First-principles data

Task: estimate the GGA-PBEsol result for Cd2CuO3 (No. 71) (+1% (100) biaxial strain).
Answer: lattice constant a 3.134 Å, lattice constant b 3.799 Å, lattice constant c 12.25 Å, density 7.660 g/cm³, mean distance to the nearest neighbour 2.052 Å and shortest distance from Cu to its first shell of neighbours 1.899 Å

Task: estimate the PBE+D3(BJ) result for MoReS2Te2 (No. 6) (at 8 GPa).
Answer: lattice constant a 5.621 Å, lattice constant b 3.172 Å, lattice constant c 12.55 Å, density 8.952 g/cm³, mean distance to the nearest neighbour 2.468 Å and shortest distance from Re to its first shell of neighbours 2.342 Å

Task: estimate the GGA-PBE result for MgCd3Zn2O6 (No. 8).
Answer: lattice constant a 18.37 Å, lattice constant b 3.442 Å, lattice constant c 5.448 Å, density 5.671 g/cm³, mean distance to the nearest neighbour 2.064 Å and β of the conventional cell 90.08 °

Task: estimate the GGA-PBEsol result for Co2HfSi2 (No. 139).
Answer: lattice constant a 3.689 Å, lattice constant c 9.522 Å, density 9.035 g/cm³, mean distance to the nearest neighbour 2.342 Å, shortest distance from Hf to its first shell of neighbours 2.853 Å and longest distance from Hf to its first shell of neighbours 3.011 Å

Q: What does GGA-PBE give for ordered Sn0.5Si0.5O2 (No. 9)?
A: The lattice constant a is 12.23 Å, the lattice constant b is 8.999 Å, the lattice constant c is 5.130 Å, the density is 2.713 g/cm³, the mean distance to the nearest neighbour is 1.737 Å and the β of the conventional cell is 114.0 °.

Q: What does r²SCAN give for Nb3Sn (No. 221) (at 3 GPa)?
A: The lattice constant a is 4.187 Å, the density is 8.988 g/cm³, the mean distance to the nearest neighbour is 2.961 Å, the shortest distance from Nb to its first shell of neighbours is 2.961 Å, the longest distance from Nb to its first shell of neighbours is 2.961 Å and the change in volume is -1.722 %.
When Nb3Sn (Cr3Si type, Pm-3n) at ambient pressure is measured, the density is 8.92 g/cm³ (from X-ray cell, X-ray density).

Task: estimate the GGA-PBE result for CaCo2CO (No. 69) (at 4 GPa).
Answer: lattice constant a 7.276 Å, lattice constant b 8.604 Å, lattice constant c 8.735 Å, density 4.518 g/cm³, mean distance to the nearest neighbour 1.984 Å and shortest distance from Ca to its first shell of neighbours 2.911 Å

Q: What does GGA-PBEsol give for KCdSb (No. 129) (-1% (001) biaxial strain)?
A: The lattice constant a is 4.728 Å, the lattice constant c is 8.257 Å, the density is 4.917 g/cm³, the mean distance to the nearest neighbour is 3.131 Å, the shortest distance from Sb to its first shell of neighbours is 2.941 Å and the longest distance from Sb to its first shell of neighbours is 2.941 Å.
Experiment gives unstrained KCdSb (tetragonal, P4/nmm) a = 4.778, c = 8.277 Å (powder XRD).